DFT results

[PBEsol] aluminum nitride: volume = 10.5 Å³/atom; vs measured: volume 10.43 Å³/atom (diffraction)
[r2SCAN] NaScTe2 [P6_3/mmc, no. 194]: volume = 29.5 Å³/atom
[SCAN+rVV10] TiNiSi4 [P4/mmm, no. 123], -1.6% biaxial strain in the (100) plane: volume = 14.1 Å³/atom
[OFR2] B4P2AsSb [R3m]: volume = 13.8 Å³/atom
[MACE-MPA-0+D3(BJ) (machine-learned potential)] Ba3NiO4 [R-3c, no. 167], -2.4% uniaxial strain along [11-20]: volume = 18.6 Å³/atom
[r2SCAN] Sr4ZnCdBi4 [Cm, no. 8]: volume = 34.9 Å³/atom
[HSE06] Ti2TaNbC4 [P4mm, no. 99]: volume = 10.6 Å³/atom
[MACE-MPA-0 (machine-learned potential)] Ga3AlSb2As2 [Amm2]: volume = 26.6 Å³/atom
[HSE06] Zn2GeSiAs4 [I-4, no. 82]: volume = 22.2 Å³/atom
[HSE12s] TaAu [Cmcm, no. 63]: volume = 17.4 Å³/atom
[SG4] In2AlGaP2Sb2 [Pm, no. 6]: volume = 26.7 Å³/atom
[r2SCAN] Rb2GeCl2Br4 [C2/m]: volume = 31.1 Å³/atom
[PET-MAD-S 1.6+D3(BJ) (machine-learned potential)] ScAl4N5 [I-4m2, no. 119]: volume = 11.1 Å³/atom
[r2SCAN] Cs3PS3 [R3m, no. 160]: volume = 34.4 Å³/atom
[HSE06] Mo2Rh [Fd-3m, no. 227]: volume = 15.3 Å³/atom
[PBEsol+D3(BJ)] Sr3CaO4 [Cmmm, no. 65]: volume = 15.6 Å³/atom